DFT results

| Compound | Symmetry | Case | Theory | Remark | Result | experiment |
|---|---|---|---|---|---|---|
| Ta3Nb3Pt2 | R-3, rhombohedral | superlattice with 2/2 periodicity | PET-MAD-S 1.6 (machine-learned potential) | - | E_f -0.41 eV atom⁻¹ | - |
| Cs2AuCuTe2 | C2/m, monoclinic | - | SOGGA | doubtful: it includes the strain energy of another functional's geometry | E_f -0.53 eV atom⁻¹ | - |
| Pt6AgAu | P4/mmm, tetragonal | superlattice with 1/1 periodicity | DFT-r2SCAN | - | N(E) within ~0.4 eV of E_F 0.888 states/eV per atom | - |
| TaNbWAl | P4mm | 1 + 1 superlattice | PBEsol+DMFT | - | largest local d moment surviving at long times in the paramagnet 0.104 μB; largest instantaneous d-shell magnetic moment 1.729 μB; effective mass enhancement 1.044 | - |
| BaPdRuSiGe | C222, orthorhombic | superlattice with 1/1 periodicity | rMS-RPBEl | - | 589 nm reflectivity 44.89 %; refractive index at a wavelength of 589 nm 2.914; k at 589 nm 2.414; refractive index at a wavelength of 193 nm 1.696; k at 193 nm 1.597 | - |
| LiHg2InSe2S2 | P-4 | 2 + 2 superlattice | TASK | - | direction-averaged hole mass m_h (harmonic mean) 0.460 mₑ | - |
| Ca2Mn2SbAsH2 | P21/m, monoclinic | superlattice with 2/2 periodicity | PBEsol+DMFT | not the ground state | computed bandgap energy 0.00 eV | - |
| NbAs2 | C2/m | - | DFT-r2SCAN | - | average As nearest-neighbor distance 2.578 Å | - |
| PdPtSi | P4/nmm, tetragonal | - | MACE-MPA-0 (machine-learned potential) | - | cell volume per atom 15.3 Å³/atom | - |
| Zr3Cu2In | P4/mmm, tetragonal | - | PET-MAD-S 1.6 (machine-learned potential) | - | bulk modulus B 99 GPa | - |
| Zr2HfTiSi4 | Pm, monoclinic | superlattice with 1/1 periodicity | DFT-r2SCAN | - | mean separation ⟨d⟩ between titanium and its 7 closest neighbors 2.694 Å; mean separation ⟨d⟩ between hafnium and its 7 closest neighbors 2.717 Å | - |
| Fe4InGa | P-3m1, trigonal | superlattice with 2/2 periodicity | DFT (LDA) | - | cell volume per atom 12.4 Å³/atom | - |
| ZrNi2SiGe | I4mm, tetragonal | superlattice with 1/1 periodicity | DFT-PBEsol | - | N(E) within ~0.4 eV of E_F 0.622 states/eV per atom | - |
| Fe2Co2PtNi | P6/mmm, hexagonal | superlattice with 2/2 periodicity | DFT-PBEsol | - | cell volume per atom 11.5 Å³/atom | - |
| BaSrOTe | P4/nmm, tetragonal | superlattice with 1/1 periodicity | GAM | - | direction-averaged hole mass m_h (harmonic mean) 0.555 mₑ | - |
| YRu3Ni2 | P6/mmm, hexagonal | - | DFT-PBEsol | - | cell volume per atom 15.0 Å³/atom | - |
| Sc3InSe3S3 | R3, rhombohedral | superlattice with 1/1 periodicity | MGGAC | - | direction-averaged hole mass m_h (harmonic mean) 0.634 mₑ | - |
| Ce2Au2SiGe | P3m1, trigonal | superlattice with 1/1 periodicity | r2SCAN+SOC | doubtful: the cells may be in different spin or electronic states, so their differences needn't come from the stated change | N(E) within ~0.4 eV of E_F 0.799 states/eV per atom; max. atomic spin moment m_s 0.934 μB; largest magnitude of the atomic orbital moment μ_L 0.207 μB | - |
| AlGaN2 | P3m1, trigonal | superlattice with 1/1 periodicity | vdW-DF-cx | - | average electron effective mass 0.22 mₑ | - |
| powellite (CaMoO4) | - | - | DFT-HSE06 | - | cell volume per atom 13.2 Å³/atom | volume = 12.98 Å³/atom (diffraction) |
| CoTeS | Pmn21, orthorhombic | - | MACE-MPA-0 (machine-learned potential) | - | E_f -0.25 eV atom⁻¹ | - |
| CsKAgF5 | Pmmm, orthorhombic | superlattice with 3/3 periodicity | DFT-PBEsol | - | cell volume per atom 19.9 Å³/atom | - |
| VSe2H | - | 2D slab, parallel bilayer, Se-on-V stacking | HSE06+D3 | - | computed direct gap E_g,dir 2.610 eV; interlayer binding energy of the bilayer 0.328 J m⁻² | - |
| Fe3Co2Ir2Cu | P4mm, tetragonal | superlattice with 1/1 periodicity | DFT-PBEsol | - | net spin moment 1.59 μ_B/atom | - |